Simulation summary

Compound & Space group & Case & lab value & Method & Result \\
\hline
L10 NiCu & P4/mmm & -2.4% equibiaxial strain in (001) & - & DFT-PBEsol & unit-cell edge length a 2.408 Å; unit-cell edge length c 3.658 Å; crystallographic density D$_x$ 9.574 g/cm^3; mean distance to the closest neighbouring atom 2.408 Å; shortest Ni–neighbor distance in the first coordination shell 2.408 Å; d$_{max}$ from Ni to its first coordination shell 2.499 Å \\
CrMo$_3$N$_4$ & P6$_3$mc & pressure: 5 GPa & - & DFT-PBEsol & unit-cell edge length a 5.577 Å; unit-cell edge length c 5.502 Å; crystallographic density D$_x$ 8.871 g/cm^3; mean distance to the closest neighbouring atom 2.058 Å; ⟨d$_{NN}$⟩ (Cr site, 6-fold coordination) 2.076 Å \\
HfZr$_2$TiO$_8$ & I-42m & uniaxially strained by +1.6% along [001] & - & DFT-PBE & unit-cell edge length a 5.052 Å; unit-cell edge length c 10.70 Å; crystallographic density D$_x$ 6.527 g/cm^3; mean distance to the closest neighbouring atom 1.985 Å; shortest Ti–neighbor distance in the first coordination shell 1.860 Å; d$_{max}$ from Ti to its first coordination shell 1.860 Å \\
BiTaS2Se2 & Cm & -1.5% uniaxial strain along [010] & - & PBE+D3(BJ) & unit-cell edge length a 12.28 Å; b lattice parameter 3.536 Å; unit-cell edge length c 6.669 Å; crystallographic density D$_x$ 7.107 g/cm^3; mean distance to the closest neighbouring atom 2.544 Å; shortest S–neighbor distance in the first coordination shell 2.333 Å \\
Hf4ZrSe10 & P-3m1 & - & - & r²SCAN+D3(BJ) & unit-cell edge length a 3.752 Å; unit-cell edge length c 30.96 Å; crystallographic density D$_x$ 7.015 g/cm^3; mean distance to the closest neighbouring atom 2.668 Å; shortest Se–neighbor distance in the first coordination shell 2.664 Å; d$_{max}$ from Se to its first coordination shell 2.682 Å \\
anti-CdI2-type dititanium monoxide & - & pressure: 2 GPa & Ti2O (hexagonal, P-3m1) at ambient pressure: a = 2.959, c = 4.845 Å, density = 5 g/cm³ (X-ray density) & DFT-PBEsol & unit-cell edge length a 2.943 Å; unit-cell edge length c 4.715 Å; crystallographic density D$_x$ 5.246 g/cm^3; mean distance to the closest neighbouring atom 2.106 Å; shortest O–neighbor distance in the first coordination shell 2.106 Å; d$_{max}$ from O to its first coordination shell 2.106 Å \\
tetragonal rutile tin(IV) oxide & - & +2% equibiaxial strain in (001) & unstrained SnO2 (P42/mnm): density = 7 g/cm³ (288 to 298 K); unstrained SnO2 (tetragonal, P42/mnm): a = 4.738, c = 3.187 Å & DFT (LDA) & unit-cell edge length a 4.825 Å; unit-cell edge length c 3.156 Å; crystallographic density D$_x$ 6.812 g/cm^3; mean distance to the closest neighbouring atom 2.059 Å; shortest O–neighbor distance in the first coordination shell 2.059 Å; d$_{max}$ from O to its first coordination shell 2.088 Å \\
Pb2TiSnO6 & Pmm2 & +0.5% uniaxial strain along [100] & - & DFT-PBE & unit-cell edge length a 4.043 Å; b lattice parameter 7.986 Å; unit-cell edge length c 4.282 Å; crystallographic density D$_x$ 8.130 g/cm^3; mean distance to the closest neighbouring atom 2.062 Å; shortest Pb–neighbor distance in the first coordination shell 2.514 Å \\
YFe5Al7 & Imm2 & - & - & DFT-PBE & unit-cell edge length a 5.014 Å; b lattice parameter 8.656 Å; unit-cell edge length c 8.646 Å \\
Zr$_4$PtZn & C2/m & +1% equibiaxial strain in (001) & - & DFT-PBEsol & unit-cell edge length a 11.43 Å; b lattice parameter 3.346 Å; unit-cell edge length c 6.467 Å; crystallographic density D$_x$ 8.752 g/cm^3; mean distance to the closest neighbouring atom 2.882 Å; shortest Zn–neighbor distance in the first coordination shell 2.886 Å \\
GaAl3Te4 & I-42m & - & - & DFT-PBEsol & unit-cell edge length a 7.922 Å; unit-cell edge length c 6.564 Å; crystallographic density D$_x$ 5.329 g/cm^3; mean distance to the closest neighbouring atom 2.808 Å \\
Bi2TeI & R-3m & -3.6% biaxial strain in the (0001) plane & unstrained Bi2TeI (R-3m): a = 4.38 Å (XRD) & PBE+D3(BJ) & unit-cell edge length a 4.237 Å; unit-cell edge length c 54.91 Å; crystallographic density D$_x$ 7.849 g/cm^3; mean distance to the closest neighbouring atom 3.080 Å; shortest Bi–neighbor distance in the first coordination shell 3.011 Å; d$_{max}$ from Bi to its first coordination shell 3.258 Å \\
InGa$_4$AlN$_6$ & P3m1 & uniaxially strained by -2% along [0001] & - & DFT-PBEsol & unit-cell edge length a 3.237 Å; unit-cell edge length c 15.52 Å; crystallographic density D$_x$ 5.954 g/cm^3; mean distance to the closest neighbouring atom 1.931 Å; shortest Al–neighbor distance in the first coordination shell 1.875 Å; d$_{max}$ from Al to its first coordination shell 1.942 Å \\
CoAl (cobalt monoaluminide) & R-3m & magnetic moments reversed on every other (0001) plane & CoAl (B2, Pm-3m): density = 6.14 g/cm³ (from lattice parameters) & DFT-PBEsol & unit-cell edge length a 2.680 Å; unit-cell edge length c 11.53 Å; crystallographic density D$_x$ 5.970 g/cm^3; mean distance to the closest neighbouring atom 2.467 Å \\
CuBiTe$_2$ & P-4m2 & - & - & PBE+D3(BJ) & unit-cell edge length a 4.754 Å; crystallographic density D$_x$ 7.491 g/cm^3; mean distance to the closest neighbouring atom 2.935 Å \\
Nb$_2$SSe$_3$ & P-6m2 & +0.5% equibiaxial strain in (0001) & - & PBE+D3(BJ) & unit-cell edge length a 3.415 Å; unit-cell edge length c 24.72 Å; crystallographic density D$_x$ 6.050 g/cm^3; mean distance to the closest neighbouring atom 2.555 Å; shortest Se–neighbor distance in the first coordination shell 2.593 Å; d$_{max}$ from Se to its first coordination shell 2.611 Å \\
Y$_2$TaAsO$_8$ & Cm & -1% equibiaxial strain in (100) & - & DFT-PBE & unit-cell edge length a 14.95 Å; b lattice parameter 3.768 Å; unit-cell edge length c 5.268 Å; crystallographic density D$_x$ 6.296 g/cm^3; mean distance to the closest neighbouring atom 1.948 Å; shortest O–neighbor distance in the first coordination shell 1.743 Å \\
Ga$_2$NP & P3m1 & -1.5% equibiaxial strain in (0001) & - & DFT-PBEsol & unit-cell edge length a 3.461 Å; unit-cell edge length c 17.49 Å; crystallographic density D$_x$ 5.064 g/cm^3; mean distance to the closest neighbouring atom 2.080 Å; shortest P–neighbor distance in the first coordination shell 2.234 Å; d$_{max}$ from P to its first coordination shell 2.364 Å \\
Ba$_2$MgFe$_4$Si$_4$ & Cmcm & - & - & DFT-PBE & unit-cell edge length a 10.44 Å; b lattice parameter 6.979 Å; unit-cell edge length c 11.20 Å \\
Zr$_2$TiPtSi$_4$ & Pm & -2% equibiaxial strain in (001) & - & DFT-r2SCAN & unit-cell edge length a 4.936 Å; b lattice parameter 3.642 Å; unit-cell edge length c 7.362 Å; crystallographic density D$_x$ 6.748 g/cm^3; mean distance to the closest neighbouring atom 2.471 Å; shortest Ti–neighbor distance in the first coordination shell 2.652 Å \\
Cd3ZnSe2Te2 & Cm & -1% uniaxial strain along [001] & - & DFT-r2SCAN & unit-cell edge length a 14.64 Å; b lattice parameter 4.415 Å; unit-cell edge length c 7.574 Å; crystallographic density D$_x$ 5.630 g/cm^3; mean distance to the closest neighbouring atom 2.612 Å; shortest Cd–neighbor distance in the first coordination shell 2.661 Å \\
NbGeSb & P4/nmm & uniaxially strained by -1.5% along [110] & - & DFT-PBEsol & unit-cell edge length a 3.672 Å; unit-cell edge length c 8.227 Å; crystallographic density D$_x$ 8.601 g/cm^3; mean distance to the closest neighbouring atom 2.710 Å; shortest Ge–neighbor distance in the first coordination shell 2.576 Å; d$_{max}$ from Ge to its first coordination shell 2.727 Å \\
Au2In & Amm2 & +1.5% biaxial strain in the (001) plane & - & DFT-PBE & unit-cell edge length a 4.462 Å; b lattice parameter 3.397 Å; unit-cell edge length c 15.99 Å; crystallographic density D$_x$ 13.94 g/cm^3; mean distance to the closest neighbouring atom 2.892 Å; shortest Au–neighbor distance in the first coordination shell 2.865 Å \\
BaSrZrTiO$_6$ & Pmmm & - & - & DFT (LDA) & unit-cell edge length a 4.042 Å; b lattice parameter 5.668 Å; unit-cell edge length c 5.675 Å; crystallographic density D$_x$ 5.875 g/cm^3; mean distance to the closest neighbouring atom 2.142 Å \\
CaZn$_2$Cu$_3$ & Cmmm & uniaxially strained by -3% along [100] & - & DFT-r2SCAN & unit-cell edge length a 5.067 Å; b lattice parameter 8.916 Å; unit-cell edge length c 4.112 Å; crystallographic density D$_x$ 6.461 g/cm^3; mean distance to the closest neighbouring atom 2.594 Å; shortest Ca–neighbor distance in the first coordination shell 2.927 Å \\
HfTi$_3$O$_8$ & P2/m & -1.5% equibiaxial strain in (100) & - & DFT (LDA) & unit-cell edge length a 4.691 Å; b lattice parameter 2.954 Å; unit-cell edge length c 9.074 Å; crystallographic density D$_x$ 5.944 g/cm^3; mean distance to the closest neighbouring atom 1.946 Å; shortest O–neighbor distance in the first coordination shell 1.935 Å \\
GeSiC2 & P-6m2 & +0.75% biaxial strain in the (0001) plane & - & PBE+D3(BJ) & unit-cell edge length a 3.185 Å; unit-cell edge length c 6.689 Å; crystallographic density D$_x$ 3.525 g/cm^3; mean distance to the closest neighbouring atom 1.839 Å; shortest Ge–neighbor distance in the first coordination shell 1.839 Å; d$_{max}$ from Ge to its first coordination shell 1.839 Å \\
PbSi4C5 & R3m & - & - & DFT-PBE & unit-cell edge length a 3.218 Å; unit-cell edge length c 40.00 Å; crystallographic density D$_x$ 5.272 g/cm^3; mean distance to the closest neighbouring atom 1.915 Å; shortest C–neighbor distance in the first coordination shell 1.836 Å; d$_{max}$ from C to its first coordination shell 1.959 Å \\
Fe$_2$PBr & P4mm & magnetic moments reversed on every other (001) plane & - & PBE+D3(BJ) & unit-cell edge length a 3.480 Å; unit-cell edge length c 5.815 Å; crystallographic density D$_x$ 5.247 g/cm^3; mean distance to the closest neighbouring atom 2.337 Å \\
Mg2TlAlCl8 & Cmmm & at 2 GPa & - & DFT-PBEsol & unit-cell edge length a 8.063 Å; b lattice parameter 8.608 Å; unit-cell edge length c 7.960 Å; crystallographic density D$_x$ 3.388 g/cm^3; mean distance to the closest neighbouring atom 2.413 Å; shortest Cl–neighbor distance in the first coordination shell 2.276 Å \\
TiTaC & Imma & - & - & DFT-PBEsol & unit-cell edge length a 6.137 Å; b lattice parameter 6.177 Å; unit-cell edge length c 8.357 Å; crystallographic density D$_x$ 10.10 g/cm^3; mean distance to the closest neighbouring atom 2.115 Å; shortest Ti–neighbor distance in the first coordination shell 2.112 Å \\
HfWC$_2$ & R-3m & +2.4% equibiaxial strain in (11-20) & - & DFT-r2SCAN & unit-cell edge length a 3.212 Å; unit-cell edge length c 15.93 Å; crystallographic density D$_x$ 13.78 g/cm^3; mean distance to the closest neighbouring atom 2.234 Å; shortest W–neighbor distance in the first coordination shell 2.215 Å; d$_{max}$ from W to its first coordination shell 2.260 Å \\